Calculated properties

Calculations on Hf9Ta3In10 (space group C2/m) with DFT-PBE yield an average distance from Ta to its 11 nearest neighbors of 3.070 Å and an average distance from Hf to its 11 nearest neighbors of 3.108 Å. With DFT-PBEsol, we obtain for the (0001) Hf1 Ti3 surface (space group #194) (4.7-Å-thick slab) a surface energy of 1.89 J m⁻². With HSE06@PBE, we obtain for neutral W$_\text{Mo}$ in Mo1 S4 W1 (space group #187) (24-site supercell) a computed largest energy gap near the Fermi level of 1.328 eV and a computed electronic gap between occupied and empty levels of 1.328 eV. In the lab, undoped Mo1 S4 W1 (alloy, P63/mmc) shows a band gap of 1.4 eV (photoluminescence at ambient conditions). Calculations on neutral V$_\text{O}$ (3-fold site) in fergusonite yttrium orthoniobate (vs. pure elements, 24 atoms/cell) with DFT-r2SCAN yield a formation energy of 6.44 eV. With HSE06@PBE, we obtain for neutral Si$_\text{Cd}$ in Cd1 O6 Si2 Sn1 (space group #15) (40-site supercell) a computed largest energy gap near the Fermi level of 3.116 eV and a computed electronic gap between occupied and empty levels of 3.116 eV. Calculations on ZnAg3 (space group P63/mmc) with DFT-r2SCAN yield a cell length a of 5.710 Å and a lattice parameter c of 4.669 Å. Calculations on the (10-10) alpha-ditantalum carbide surface (space group #164) (8.0-Å-thick slab) with rev-vdW-DF2 yield a computed band gap of 0.00 eV. Experiment gives bulk Ta2C (P-3m1) a band gap of 0 eV (a metal, no gap). Calculations on Cu substituting for Ni in CsNiCl3 (space group P63/mmc) (12.5% Cu) with DFT-PBEsol yield a cell length a of 7.100 Å, a lattice parameter c of 5.862 Å, a mean dopant–neighbour distance over the 6 closest atoms of 2.426 Å and an atomic volume change ΔΩ/Ω$_{0}$ of 0.437 %. Calculations on neutral O$_\text{i}$ in Mo1 Se1 Te3 W1 (space group #156) (24-site supercell) with PBE0@PBE yield a computed largest energy gap near the Fermi level of 1.147 eV and a computed electronic gap between occupied and empty levels of 1.147 eV. Calculations on a two-dimensional structure of 1T-platinum(IV) selenide (space group #164) (1L nanosheet) with r2SCAN+SOC yield an ionization energy of 5.76 eV. With DFT-PBEsol, we obtain for spinel Y2MgS4 (space group Fd-3m) a bulk modulus K of 66 GPa. Calculations on the (11-20) CuPt-ordered InGaSb$_{2}$ surface (11.2-Å-thick slab) with PBE0+D4 yield an electron affinity χ of 3.51 eV. With DFT-PBE, we obtain for the (110) surface of tetragonal WSi2 (space group I4/mmm) (6.9 Å film) an avg. NN distance r$_{NN}$ of 2.541 Å, a film thickness (nucleus to nucleus) of 4.672 Å and a minimum distance between any two atoms of 2.515 Å. Calculations on the (11-20) surface of InGaNAs (space group R3m) (5.4 Å film) with DFT-PBEsol yield a surface energy of 0.27 J m⁻². Calculations on C1 O6 Si2 (space group #5) with DFT-PBEsol yield a cell length a of 7.562 Å, a b-axis length of 4.833 Å and a lattice parameter c of 5.084 Å. Calculations on B2 O1 S5 Sc2 (space group #5) with MACE-MPA-0 (machine-learned potential) yield a bulk modulus K of 68 GPa. With HSE06@PBE, we obtain for the (010) double perovskite LiLa$_{2}$TaO$_{6}$ surface (8.6-Å-thick slab) a computed band gap of 5.01 eV. Calculations on the (11-20) Se1 Te1 Zn2 surface (space group #156) (4.2-Å-thick slab) with HSE06@PBE yield a computed band gap of 3.51 eV. Measurements on bulk ZnSe0.5Te0.5 (alloy, F-43m) find a band gap of 2.3 eV. Calculations on neutral F$_\text{i}$ in rutile germanium(IV) oxide (space group #136) (24-site supercell) with PBE+D3(BJ) yield a net μ$_{spin}$ per cell of 1 μ_B and a maximum atom-resolved spin moment of 0.540 μ_B. With DFT-PBE, we obtain for the (010) Mo3 Ta2 W1 surface (space group #38) (6.9-Å-thick slab) (remark: doubtful) an electronic DOS in a window of about ±0.2 eV centered on the Fermi energy of 0.982 states/eV per atom. With PBE+D3(BJ), we obtain for a two-dimensional structure of S1 Sb4 Se2 Te3 (space group #8) (N = 3 layers) (remark: doubtful) an ionization energy of 5.12 eV. Calculations on Ba1 Cd2 Sr1 (space group #225) with DFT-PBE yield an energy relative to the composition-weighted average of SrCd and BaCd in their Pm-3m forms of 4.023 meV/atom, a Poisson's ratio (Voigt–Reuss–Hill average) of 0.246, a longitudinal sound speed in the polycrystalline material of 2.784 km/s, a S-wave velocity of the polycrystalline material of 1.615 km/s and an elastic-constant Debye temperature T$_{D}$ of 161.1 K. Calculations on Sb1 Sc1 Se2 Te1 (space group #160) with PBE+D3(BJ) (remark: doubtful: the gap is so narrow that the bands may be inverted) yield an electron band mass of 0.77 m_e. Calculations on the (111) fluorite-type plumbous fluoride surface (13.8-Å-thick slab) with DFT (LDA) (remark: doubtful: it includes the strain energy of another functional's geometry) yield a surface energy of 0.30 J m⁻².